DFT results

Q: What does M08-HX give for tetragonal SrHfO3 (space group I4/mcm, no. 140)?
A: The calculated widest gap near the Fermi level is 8.681 eV and the calculated gap between filled and empty levels is 8.681 eV.
When SrHfO3 (cubic perovskite, Pm-3m) is measured, the band gap is 6.1 eV.

Q: What does DD-PBE0 give for an indium-for-germanium substitution in Ba2GeAs2 (space group P21/c, no. 14) (substitution level 1/8) (remark: doubtful)?
A: The calculated widest gap near the Fermi level is 0.388 eV.

Task: estimate the GGA-PBEsol result for K substituting for Rb in RbCu2VS4 (space group Ama2) (1 in 4).
Answer: calculated widest gap near the Fermi level 1.102 eV and calculated gap between filled and empty levels 1.102 eV
Experimentally, undoped RbCu2VS4 (Ama2) has a band gap of 1.45 eV (optical measurement).

Task: estimate the HSE06+D3(BJ) result for a neutral gallium vacancy defect (site 1 of 6) in InGa3TeSe3 (space group P1, no. 1) (periodic cell with 32 atoms) (remark: doubtful).
Answer: calculated widest gap near the Fermi level 0.932 eV

Q: What does HSE06 give for Sn substituting for Ga in GaAl3P2As2 (space group Cmm2) (1 in 4)?
A: The calculated widest gap near the Fermi level is 1.796 eV and the calculated gap between filled and empty levels is 0.000 eV.

Task: estimate the GW (G₀W₀@r²SCAN) result for Ca2GeS4 (space group P21, no. 4).
Answer: calculated widest gap near the Fermi level 4.191 eV and calculated gap between filled and empty levels 4.191 eV

Q: What does HSE06 give for As substituting for Si in a sheet of SiP (1 in 32)?
A: The calculated widest gap near the Fermi level is 1.807 eV and the calculated gap between filled and empty levels is 0.000 eV.

Task: estimate the HSE06+D3(BJ) result for a gold-for-gallium substitution in hexagonal GaTe (space group P63/mmc, no. 194) (substitution level 1/16).
Answer: calculated widest gap near the Fermi level 0.304 eV and calculated gap between filled and empty levels 0.304 eV
In the lab, GaTe (P63/mmc) shows a smallest direct gap of 1.45 eV (film, optical transmission).